Calculations on TaNbN2 (C2/m) (at 1.5 GPa) with rSCAN yield a near-Fermi-level density of states (DOS, window half-width ≈ 0.2 eV) of 0.300 states/eV per atom. With r2SCAN+rVV10, we obtain for Nb2VZr2N5 (R3m) (remark: doubtful) a near-Fermi-level density of states (DOS, window half-width ≈ 0.2 eV) of 0.512 states/eV per atom. With LDA (VWN), we obtain for PtNi (R-3m) a near-Fermi-level density of states (DOS, window half-width ≈ 0.2 eV) of 1.639 states/eV per atom, an average Fermi velocity of 3.099 10⁵ m/s, a spin polarisation in the vicinity of the Fermi level of -63.64 % and a maximum site-projected spin moment of 0.779 Bohr magnetons. In the lab, Ni0.5Pt0.5 (alloy, Fm-3m) shows an ordered moment of 0.28 μB (for Ni, magnetic diffuse neutron scattering). With LDA, we obtain for MoTa2Si6 (I4/mmm) a near-Fermi-level density of states (DOS, window half-width ≈ 0.2 eV) of 0.228 states/eV per atom. With PBE, we obtain for TaBiPb2O6 (P4/mmm) (under 12 GPa) a near-Fermi-level density of states (DOS, window half-width ≈ 0.2 eV) of 0.212 states/eV per atom. Calculations on Au with SCAN yield a near-Fermi-level density of states (DOS, window half-width ≈ 0.2 eV) of 0.275 states/eV per atom and an average Fermi velocity of 13.96 10⁵ m/s. With WC, we obtain for ZrCr2CN2 (I4mm) (-3.6% biaxial strain parallel to (001), zero out-of-plane strain) a near-Fermi-level density of states (DOS, window half-width ≈ 0.2 eV) of 0.524 states/eV per atom, a spin polarisation in the vicinity of the Fermi level of 39.77 % and a maximum site-projected spin moment of 2.397 Bohr magnetons. With PBE, we obtain for NbZr3C4 (R-3m) (+0.5% biaxial strain parallel to (0001)) a near-Fermi-level density of states (DOS, window half-width ≈ 0.2 eV) of 0.273 states/eV per atom, a total energy per atom referenced to zero strain of 0.930 meV/atom and a mean in-plane stress (negative in compression) of 2.517 GPa. With LAK, we obtain for Al5Ta3 (Pmmm) (+1.2% biaxial strain parallel to (010)) a near-Fermi-level density of states (DOS, window half-width ≈ 0.2 eV) of 0.418 states/eV per atom. Calculations on GdRh3B (Pm-3m) with LDA yield a near-Fermi-level density of states (DOS, window half-width ≈ 0.2 eV) of 0.689 states/eV per atom, a spin polarisation in the vicinity of the Fermi level of -0.05 % and a maximum site-projected spin moment of 6.909 Bohr magnetons. With PBE, we obtain for NiCuRu2 (Pmmm) (+1.5% biaxial strain parallel to (001)) a near-Fermi-level density of states (DOS, window half-width ≈ 0.2 eV) of 1.224 states/eV per atom and an average Fermi velocity of 3.208 10⁵ m/s. With PBE, we obtain for L12 Ag3Au (Pm-3m) a near-Fermi-level density of states (DOS, window half-width ≈ 0.2 eV) of 0.260 states/eV per atom.